DFT results

* NbSe2 (niobium(IV) selenide) (#164): r²SCAN+D4 net magnetization 0.3 μB per atom
* Rb3AgC4 (R-3m): PBEsol, harmonic lowest Γ-point optical phonon frequency (PBEsol, negative if imaginary) 54 1/cm, PBEsol wavenumber of the highest mode at q = 0 with no LO-TO correction 1891 1/cm, minimum phonon wavenumber over wave vectors that double the unit cell (DFT-PBEsol, negative when imaginary) 16 1/cm, largest imaginary phonon frequency from PBEsol (shown as negative, 0 if none) 0 1/cm, highest phonon frequency calculated with PBEsol 1891 1/cm, PBEsol mean phonon frequency ⟨ω⟩ 303 1/cm
* Bi2SeS2 (#62): r²SCAN+rVV10 cell volume per atom 27 A^3/atom
* manganese gallium arsenide Mn3GaAs (#129), transition: Néel: PBE force theorem paramagnetic Curie temperature θp (force theorem) -819 K
* manganese iron rhenium oxide Mn2FeReO6 (#14): r²SCAN+U maximum magnetic moment on an individual atom 4.14 μ_B, volume magnetization μ0M 0.00 T, energy of the lowest non-ferromagnetic order relative to the ferromagnetic state -25 meV per magnetic atom; vs experiment: ordered moment 4.86 μB (for Fe, 1.5 K, neutron powder diffraction), saturation moment per atom 0.5 μB (magnetisation)
* TlAg(NO2)2 (#12): r²SCAN ρ 5.29 g/cc, formation energy with respect to competing phases 145 meV per atom, cohesive energy 3.53 eV atom⁻¹
* EuNi4Cu intermetallic (#65): r²SCAN net magnetization 0.9 μB per atom
* Li2Si4O9 (C2): r²SCAN net magnetization 0.0 μB per atom
* monoclinic sodium cobalt orthosilicate: GGA-PBE ρ 3.15 g/cc, formation energy with respect to competing phases 68 meV per atom, cohesive energy 4.94 eV atom⁻¹
* strontium thorium arsenide SrThAs2 (#166): HSE calculated band gap 0.7 eV
* CsAuHg (P4/nmm): r²SCANh cell volume per atom 36 A^3/atom
* gadolinium iron silicide GdFeSi (#129): r²SCAN+rVV10 maximum magnetic moment on an individual atom 7.27 μ_B, volume magnetization μ0M 1.15 T, absolute DOS spin polarization at EF 1 %, energy of the lowest non-ferromagnetic order relative to the ferromagnetic state -21 meV per magnetic atom; vs experiment: saturation moment per atom 2.37 μB (PbFCl type)
* Sc5Ir13Pt2 (P4/mmm): r²SCAN net magnetization 0.0 μB per atom
* barium cobalt niobium oxide Ba8Co6Nb2O23 (#1): r²SCAN+U calculated band gap 0.7 eV
* Pt2HfAl (P63/mmc): r²SCAN ρ 14.06 g/cc, cohesive energy 6.26 eV atom⁻¹, total DOS at the Fermi energy 0.17 per eV per atom
* zinc manganese sulfide ZnMnS2 (#26): r²SCAN net magnetization 0.0 μB per atom
* Ni3Zn intermetallic (#221): r²SCAN maximum magnetic moment on an individual atom 0.54 μ_B, volume magnetization μ0M 0.39 T, absolute DOS spin polarization at EF 57 %, energy of the lowest non-ferromagnetic order relative to the ferromagnetic state 48 meV per magnetic atom
* gold thallium telluride Au3Tl2Te2 (#166): r²SCAN+rVV10 ρ 10.97 g/cc, formation energy with respect to competing phases 51 meV per atom, cohesive energy 3.15 eV atom⁻¹, total DOS at the Fermi energy 0.22 per eV per atom
* YBiTe3 (R3m): optB86b-vdW ΔHf -0.8 eV atom⁻¹
* NiC4N4H4 (#12): r²SCAN+rVV10 ΔHf 0.0 eV atom⁻¹
* ruthenium rhenium oxide RuReO4 (#12): r²SCAN ρ 9.14 g/cc, cohesive energy 5.64 eV atom⁻¹, total DOS at the Fermi energy 0.241 per eV per atom
* bismuth rhodium sulfide BiRhS (#198): r²SCAN+rVV10 net magnetization 0.0 μB per atom
* yttrium magnesium sulfide Y2MgS4 (#36): HSE ΔHf -2.1 eV atom⁻¹
* potassium strontium tin iodide K2SrSnI6 (#5): r²SCAN cell volume per atom 48 A^3/atom
* sodium bismuth aluminum fluoride Na2Bi2Al3F17 (#2), no spin: r²SCAN+rVV10 calculated band gap 4.4 eV
* cesium gold scandium bromide Cs2AuScBr6 (#139), no spin: r²SCAN+rVV10 cell volume per atom 33 A^3/atom
* cesium thallium nickel fluoride Cs2TlNiF6 (#166): r²SCAN+U cell volume per atom 18 A^3/atom
* Na4UO5 (I4/m): GGA-PBE ΔHf -2.3 eV atom⁻¹; vs experiment: formation enthalpy -2457 kJ/mol (298.15 K, assessed value quoted from a thermodynamic review)
* ZrNbBe4 intermetallic (#216): r²SCAN modulus of rigidity 101 GPa, elastic modulus (E) 241 GPa
* Sm3Zn11 intermetallic (#71): GGA-PBE (remark: 4f levels left out) calculated band gap 0.0 eV
* mercury manganese vanadium oxide HgMnV2O6 (#139): PBEsol, on the structure from r²SCAN+U optical dielectric constant ε∞ (PBEsol) 3.72
* Hg4AsSeI (#160): r²SCAN+rVV10 cell volume per atom 33 A^3/atom